Nb2Ra2O7 in Cmc2_1, orthorhombic by HSE06 → calculated smallest direct band-gap energy Eg,dir 4.82 eV
La2SiO5 in Cmc21 by HSE06 → calculated smallest direct band-gap energy Eg,dir 5.38 eV
InBS3 in R-3c by HSE06 → calculated smallest direct band-gap energy Eg,dir 1.61 eV
Ba2Sr2SiTe2 in I212121 by HSE06 → calculated smallest direct band-gap energy Eg,dir 1.14 eV
CrScBiO7 in P-3, trigonal by HSE06 → calculated smallest direct band-gap energy Eg,dir 2.12 eV, calculated SOC-corrected band gap 2.11 eV
InTe-I by HSE06 → calculated smallest direct band-gap energy Eg,dir 0.20 eV, calculated SOC-corrected band gap 0.15 eV [experiment: band gap = 0.4 eV (tetragonal TlSe-type, 77 K, scanning tunnelling spectroscopy)]
NaTh2As3O12 in Cc, monoclinic by HSE06 → calculated smallest direct band-gap energy Eg,dir 6.05 eV
Lu2O2Se in P-3m1, trigonal by HSE06 → calculated smallest direct band-gap energy Eg,dir 3.11 eV, calculated SOC-corrected band gap 2.86 eV
Ti2Se3S3 in Pm, monoclinic by HSE06 → calculated smallest direct band-gap energy Eg,dir 1.08 eV, calculated SOC-corrected band gap 0.88 eV
Cd3Ba2O5 in C2/m, monoclinic by HSE06 → calculated smallest direct band-gap energy Eg,dir 2.42 eV, calculated SOC-corrected band gap 1.81 eV
HfW2O8 in P213 by PBEsol → calculated smallest direct band-gap energy Eg,dir 3.94 eV
ZnGeN2 in Pca2_1, orthorhombic by HSE06 → calculated smallest direct band-gap energy Eg,dir 3.14 eV, calculated SOC-corrected band gap 3.14 eV [experiment: ZnGeN2 (Pna21): band gap = 3.4 eV (vapor-liquid-solid grown, photoluminescence), band gap = 3.2 eV (powder, diffuse reflectance at room temperature)]
CdMg2Cu3Cs3Te6 in F222, orthorhombic by HSEsol → calculated smallest direct band-gap energy Eg,dir 2.53 eV, calculated SOC-corrected band gap 2.30 eV, ρ 5.45 g/cc, E_compound − E_competing phases -2 meV per atom
ZnGa2SiAs4 in I-42m by HSE06 → calculated smallest direct band-gap energy Eg,dir 1.62 eV, calculated SOC-corrected band gap 1.53 eV, ρ 4.96 g/cc, E_compound − E_competing phases 1 meV per atom
Be7Si11C4N14 in Pmc21 by HSE06 → calculated smallest direct band-gap energy Eg,dir 5.02 eV, ρ 3.24 g/cc, E_compound − E_competing phases 34 meV per atom
Ba2Pa2O7 in Fd-3m by HSE06 → calculated smallest direct band-gap energy Eg,dir 2.75 eV
Zn3N2 in C2/m, monoclinic by HSE06 → calculated smallest direct band-gap energy Eg,dir 0.50 eV [experiment: Zn3N2 (Ia-3): optical gap = 1.52 eV (film, direct transition assumed, optical absorption)]
V2Si4O13 in C2 by r²SCAN+U → calculated smallest direct band-gap energy Eg,dir 2.99 eV
RaAg2SiS4 in Ama2 by HSE06 → calculated smallest direct band-gap energy Eg,dir 2.82 eV, calculated SOC-corrected band gap 2.45 eV, ρ 5.14 g/cc, E_compound − E_competing phases 23 meV per atom
BN in Fmm2, orthorhombic by HSE06 → calculated smallest direct band-gap energy Eg,dir 5.92 eV [experiment: BN (hexagonal (layered), P63/mmc): smallest direct gap = 6.42 eV (film, 300 K, photocurrent excitation spectroscopy)]
GaTi3O8 in P-1 by r²SCAN+U → calculated smallest direct band-gap energy Eg,dir 0.57 eV
BaPbSe2 in C2/c by HSE06 → calculated smallest direct band-gap energy Eg,dir 2.32 eV
Aurivillius-phase Ti4Bi4SrO15 in Cmc2_1, orthorhombic by HSE06 → calculated smallest direct band-gap energy Eg,dir 4.17 eV
cubic double perovskite TaScBa2O6 by HSE06 → calculated smallest direct band-gap energy Eg,dir 4.68 eV, calculated SOC-corrected band gap 4.61 eV [experiment: band gap = 4.66 eV (powder, diffuse reflectance)]